Calculated properties

1. GaAl₂N₂P (P2₁, #4), on the lattice of GaAl2N2As: vdW-DF-cx calculated band gap 2.32 eV
2. Ca₂ZrRuO₆ (P4/mmm, #123): AM05 (remark: not the ground state; doubtful) net moment 0.00 μB/atom
3. Ga₂AlN₃ (P3m1, #156): GW (G0W0 from LDA) calculated smallest direct gap 3.681 eV; vs expt.: Ga2AlN3 (alloy, P63mc): band gap = 4.09 eV (film, photoluminescence peak)
4. Ru₃Ga (Fm-3m, #225): DFT (LDA) density of states within about 0.2 eV of the Fermi level 1.114 states/eV per atom, mean Fermi velocity 2.049 10⁵ m/s, spin polarisation near the Fermi level -2.18 %, largest spin moment on one atom 0.696 μB
5. CdHgSe₂ (P3m1, #156): PET-MAD-S 1.6 (machine-learned potential) lowest optical phonon at the zone centre (negative if imaginary) 30.20 cm⁻¹
6. GeSi₂O₆ (C2, #5), -1% biaxial strain in the (001) plane: rigid-ion Morse (force field) energy relative to the unstrained cell 0.646 meV/atom, mean in-plane stress, positive in tension -0.767 GPa
7. W₂MoSi₆ (C222, #21): DFT-HSE06 calculated smallest direct gap 1.022 eV
8. wurtzite InP (P6₃mc, #186): MACE-MPA-0 (machine-learned potential) bulk modulus 65 GPa; vs expt.: InP (F-43m): bulk modulus = 71 GPa (from measured elastic constants)
9. YScGaN₃ (Imm2, #44): DFT-r2SCAN lattice constant a 3.209 Å, lattice constant b 4.694 Å, lattice constant c 9.556 Å, density 5.668 g/cm³, mean distance to the nearest neighbour 2.202 Å
10. Laves phase RbBi₂: DFT (LDA) (remark: doubtful: the k-mesh, or the interpolation on it, may be too coarse) density of states within about 0.2 eV of the Fermi level 0.668 states/eV per atom
11. Sc₃GaN₄ (R-3m, #166): HSEsol calculated band gap 1.48 eV
12. LiCr₃Co₂O₈ (R3m, #160): PBE+U lattice constant a 5.921 Å, lattice constant c 14.21 Å
13. TaW4 (Fmmm): PET-OMat-S (machine-learned potential) (remark: without LO-TO splitting) top optical phonon 205 cm-1
14. C11b Cr2Al (I4/mmm), -1% uniaxial strain along [110]: DFT-PBEsol density of states within about 0.2 eV of the Fermi level 0.846 states/eV per atom, mean Fermi velocity 2.733 10⁵ m/s, energy relative to the unstrained cell 1.219 meV/atom, uniaxial stress, positive in tension -3.246 GPa
15. TiSi₂O₆ (C2, #5), -0.8% biaxial strain in the (001) plane: DFT-PBEsol lattice constant a 9.328 Å, lattice constant b 4.926 Å, lattice constant c 5.690 Å, density 2.542 g/cm³, mean distance to the nearest neighbour 1.646 Å, shortest distance from Si to its first shell of neighbours 1.625 Å
16. GeSi₄C₅ (R3m, #160), at 1.5 GPa: DFT (LDA) volume 11.0 Å³/atom
17. NaLiPdH₄ (I-4m2, #119): PET-OMAD-S (machine-learned potential) volume 11.1 Å³/atom
18. InGaAlN₃ (Cm, #8), +2% uniaxial strain along [100]: DFT-PBE longest distance from Ga to its first shell of neighbours 2.037 Å, mean transverse strain -0.501 %
19. CoPd₃Ni₂ (Amm2, #38): PET-OMat-S (machine-learned potential) energy of formation 0.08 eV/atom
20. Ba₃TaTi₂O₉ (P4/mmm, #123): LAK (remark: doubtful: it includes the strain energy of another functional's geometry) energy of formation -3.37 eV/atom
21. Mn₂AuSi (P4/mmm, #123): DFT-PBE net moment 0.00 μB/atom
22. CsO (Immm), at 1 GPa: HSE06@PBE calculated band gap 3.33 eV
23. SrTiNi2Zn (Amm2), +1% biaxial strain in the (001) plane: DFT-r2SCAN volume 18.6 Å³/atom
24. Pb₆CdZnSe₈ (P2/m, #10), -3% biaxial strain in the (001) plane: DFT-PBE volume 27.0 Å³/atom